scandium arsenate (ScAsO4) [I-4, no. 82]; MACE-MPA-0 (machine-learned potential); cell volume per atom 22 Å^3/atom
InGaN2 [P-4m2], +2% uniaxial strain along [110]; DFT-PBEsol; cell volume per atom 13 Å^3/atom
Ti2Ta2NbIr5 [P4/mmm]; SevenNet-0 (machine-learned potential); cell volume per atom 16 Å^3/atom
hcp palladium [P6_3/mmc, no. 194], under 6 GPa pressure; DFT-r2SCAN; cell volume per atom 15 Å^3/atom [observed: Pd (Fm-3m) at ambient pressure: volume = 14.71 Å³/atom (diffraction)]
SiGe7 [Cm], at 2 GPa; Tersoff (force field); cell volume per atom 22 Å^3/atom
Y2Zn17 [R-3m, no. 166]; DFT-PBEsol; cell volume per atom 15 Å^3/atom [observed: volume = 16.07 Å³/atom (diffraction)]
ordered InP0.5Sb0.5 [R3m, no. 160]; DFT-PBE; cell volume per atom 31 Å^3/atom
GeSi7C8 [P3m1]; DFT (LDA); cell volume per atom 10 Å^3/atom